DFT results

hexagonal Co$_2$Ge by r²SCAN -> density of states N(E) averaged over approximately E$_F$ ± 0.2 eV 0.944 states/eV per atom
NiAuCuAl (F-43m) by WC -> density of states N(E) averaged over approximately E$_F$ ± 0.2 eV 0.438 states/eV per atom, mean Fermi velocity ⟨v$_F$⟩ 7.866 10⁵ m/s
MnCo$_2$Pt (Pmm2) by PBE -> density of states N(E) averaged over approximately E$_F$ ± 0.2 eV 1.361 states/eV per atom, mean Fermi velocity ⟨v$_F$⟩ 2.001 10⁵ m/s, spin polarisation in the vicinity of the Fermi level -15.33 %, maximum site-projected spin moment 3.132 μ_B
Ir$_3$Al (Pm-3m) by AM05 -> density of states N(E) averaged over approximately E$_F$ ± 0.2 eV 1.014 states/eV per atom, mean Fermi velocity ⟨v$_F$⟩ 3.442 10⁵ m/s
Zr$_2$HfTaGe$_4$ (Pmmm), -1% (010) biaxial strain by PBE -> density of states N(E) averaged over approximately E$_F$ ± 0.2 eV 0.455 states/eV per atom, strain energy E$_s$ 4.020 meV atom⁻¹, half-trace of the in-plane stress tensor (compression negative) -3.393 GPa
PtPdGeSi (P21/m) by r²SCAN -> density of states N(E) averaged over approximately E$_F$ ± 0.2 eV 0.256 states/eV per atom
alpha-Co (P6$_3$/mmc), pressure: 5 GPa by r²SCAN -> density of states N(E) averaged over approximately E$_F$ ± 0.2 eV 0.708 states/eV per atom, spin polarisation in the vicinity of the Fermi level -68.49 %, maximum site-projected spin moment 1.869 μ_B [observed: Co (P63/mmc) at ambient pressure: ordered moment 1.71 μB (powder, for Co)]
CoPtCu2 (P4mm) by vdW-DF-C09 -> density of states N(E) averaged over approximately E$_F$ ± 0.2 eV 0.672 states/eV per atom, mean Fermi velocity ⟨v$_F$⟩ 3.599 10⁵ m/s, spin polarisation in the vicinity of the Fermi level -42.32 %, maximum site-projected spin moment 1.587 μ_B